Computed values

Task: estimate the PET-OMAD-S (machine-learned potential) result for In2Ga3P4As (space group R3m).
Answer: bulk modulus B0 69 GPa

Task: estimate the GGA-PBEsol result for BaAg2 (space group Cmmm).
Answer: bulk modulus B0 42 GPa

Task: estimate the PET-OMat-S (machine-learned potential) result for AuCu2Sn4 (space group R-3m).
Answer: bulk modulus B0 69 GPa

Q: What does GGA-PBEsol give for ordered Cd0.5Mg0.5Se0.5Te0.5 (space group Pmn21) (keeping the HgMgSeTe lattice)?
A: The bulk modulus B0 is 42 GPa.

Task: estimate the MACE-MPA-0 (machine-learned potential) result for Mg2TeSe5 (space group C2/c).
Answer: bulk modulus B0 32 GPa

Q: What does EAM (force field) give for Co6Cu (space group C2/m)?
A: The bulk modulus B0 is 170 GPa.

Task: estimate the HSE result for CsPH (space group P1).
Answer: bulk modulus B0 9 GPa

Task: estimate the PET-MAD-S 1.6 (machine-learned potential) result for NaSnAs (space group P63mc).
Answer: bulk modulus B0 33 GPa

Task: estimate the GGA-PBEsol result for Ta5Ti3 (space group Im-3m).
Answer: bulk modulus B0 170 GPa

Task: estimate the GGA-PBEsol result for SrCaZr3O8 (space group Cm).
Answer: bulk modulus B0 116 GPa

Task: estimate the SevenNet-0 (machine-learned potential) result for In2Ga5P5Sb2 (space group R3m).
Answer: bulk modulus B0 53 GPa

Q: What does r²SCAN give for SrTaNiAs2 (space group I-4m2)?
A: The bulk modulus B0 is 79 GPa.

Task: estimate the PET-OMat-S (machine-learned potential) result for LiGe2P3 (space group Cc).
Answer: bulk modulus B0 52 GPa

Q: What does vdW-DF2 give for Al2SSeTe (space group Cm)?
A: The bulk modulus B0 is 28 GPa.

Q: What does r²SCAN give for Ru4CuGa5 (space group P4/mmm)?
A: The bulk modulus B0 is 199 GPa.

Task: estimate the GGA-PBEsol result for ordered Mg0.5Cd0.5Se (space group P4/mmm).
Answer: bulk modulus B0 69 GPa

Q: What does PET-OMat-S (machine-learned potential) give for Mn6PdPt3Ni4 (space group P1) (remark: not the ground state)?
A: The bulk modulus B0 is 130 GPa.

Task: estimate the PET-OMAD-S (machine-learned potential) result for Cs2InH5 (space group P4/mmm).
Answer: bulk modulus B0 15 GPa

Task: estimate the HSEsol result for IrCu2Al4 (space group Cmmm).
Answer: bulk modulus B0 151 GPa

Q: What does PET-OMat-S (machine-learned potential) give for Ni4Re (space group I4/m)?
A: The bulk modulus B0 is 236 GPa.

Task: estimate the GGA-PBEsol result for TiCo (space group Pnma).
Answer: bulk modulus B0 174 GPa
When TiCo (Pm-3m) is measured, the bulk modulus is 154 GPa.

Q: What does r2SCAN+D3(BJ) give for In2S2Se (space group R-3m)?
A: The bulk modulus B0 is 40 GPa.

Task: estimate the PET-OMat-S (machine-learned potential) result for ZnHg5S2Te4 (space group P3m1) (keeping the CdHg5S2Te4 lattice).
Answer: bulk modulus B0 32 GPa

Q: What does GGA-PBEsol give for La2Ru4GeSb3 (space group P-4m2)?
A: The bulk modulus B0 is 140 GPa.